formula, symmetry, system, method, calculated band gap [eV], expt.
Cu1 N2 Ta1, No. 141, -, HSE06, 1.54, "Cu1 N2 Ta1 (R-3m): optical gap 1.5 eV (powder, diffuse reflectance)"
Al3 B1 Ga1 P5, No. 160, under biaxial strain of +2% in the (0001) plane, mTASK, 1.53, -
Be2 Hg1 S4 Zn1, No. 111, under biaxial strain of -1% in the (001) plane, HSE06, 2.95, -
Mg5 Se2 Te4 Zn1, No. 156, -, SCAN+rVV10, 1.94, -
Br3 Cs1 Pd1, No. 12, under biaxial strain of +3% in the (100) plane, HSE06, 2.61, -
Cd3ZnTe4, Pm, -, PBEsol, 0.71, -
As6 Ga7 N1, No. 146, -, HISS, 1.52, -
Ge2 Te3, No. 162, -, sX-LDA, 0.00, -